DFT results

At the PBE+D3(BJ) level, NbW3S8 [#187] (ε_biax = -3% in the (0001) plane, all other strains zero) shows a theoretical band gap of 0.0 eV.
According to GGA-PBE, In5Sn [#155] has a theoretical band gap of 0.0 eV.
At the revPBE level, NaBr [P63/mmc] (started as wurtzite) shows a theoretical band gap of 4.2 eV. Measurements on NaBr (Fm-3m) find a band gap of 7.1 eV.
At the WC level, Cd4ZnSe5 [#119] (+0.8% [001] uniaxial strain) shows a theoretical band gap of 0.4 eV.
At the PBE0 level, GeSi5C6 [#156] shows a theoretical band gap of 3.4 eV.
At the HSE level, TiCl4 [P2/c] (-2.4% biaxial strain in the (001) plane) shows a theoretical band gap of 3.6 eV.
At the GGA-PBEsol level, HfTaGeO6 [#44] (at a pressure of 5 GPa) shows a theoretical band gap of 0.0 eV.
At the LDA (VWN) level, Al3GaS6 [#146] shows a theoretical band gap of 1.7 eV.
According to WC, InAlN2 [#156] (lattice fixed to that of ScAlN2) has a theoretical band gap of 0.8 eV. When Al0.5In0.5N (alloy, wurtzite, P63mc) is measured, the optical gap is 2.56 eV (film, sputtered on sapphire, degenerate n-type 10^20-10^21 cm-3, Burstein-Moss shifted).
According to GGA-PBE, α-Ag3VO4 has a theoretical band gap of 1.0 eV.
According to r²SCAN, SrMg2As2 [#164] has a theoretical band gap of 1.7 eV.
According to GGA-PBE, a sheet of ZrSn2S6 (on the lattice of ZrSn2Se6) has a theoretical band gap of 0.8 eV.
At the HSE06@PBE level, rutile-type CaBr2 [P42/mnm] (at 1 GPa) shows a theoretical band gap of 5.8 eV.
At the LDA level, willemite-II Si3N4 (+1% equibiaxial strain in (001)) shows a theoretical band gap of 3.8 eV. As measured, unstrained Si3N4 (amorphous) has a band gap of 5.0 eV (298 K).
At the r²SCAN+rVV10 level, In2Ga2P3Sb [#156] shows a theoretical band gap of 0.0 eV.
At the HSE06@PBE level, PbCaSn2O6 [#123] shows a theoretical band gap of 3.4 eV.
At the GLLB-SC level, a sheet of Ge2SbAlS5 (+0.8% biaxial strain in its plane) shows a theoretical band gap of 1.2 eV.
According to HSE06@PBE, zinc-blende BP [#216] has a theoretical band gap of 2.0 eV. In the lab, it shows a band gap of 2.0 eV (300 K).
At the HSE06@PBE level, YGaAl2O6 [R32] shows a theoretical band gap of 4.4 eV.
According to GGA-PBE, WP2 [C2/m] (+2.4% uniaxial strain along [001], other dimensions held) has a theoretical band gap of 0.0 eV. In the lab, unstrained WP2 (Cmc21) shows a band gap of 0 eV (a metal, no gap).
At the HSE level, Ga4Al2P3Sb3 [#115] (P-4m2 ordering, 44% unlike pairs) shows a theoretical band gap of 1.0 eV.
At the HSE06@PBE level, Li2Pb2Mg2O5 [P-3m1] shows a theoretical band gap of 1.0 eV.
According to GGA-PBEsol, YPtSb [F-43m] (+2% biaxial strain in the (001) plane, other dimensions held) has a theoretical band gap of 0.0 eV. Experimentally, unstrained YPtSb (F-43m) has a band gap of 0.16 eV (high-temperature resistivity).
According to HSE06@PBE, wurtzite AlAs (remark: doubtful: the k-points may have missed a band edge, or a crossing of bands) has a theoretical band gap of 2.4 eV. As measured, AlAs (F-43m) has a band gap of 2.17 eV (300 K, indirect).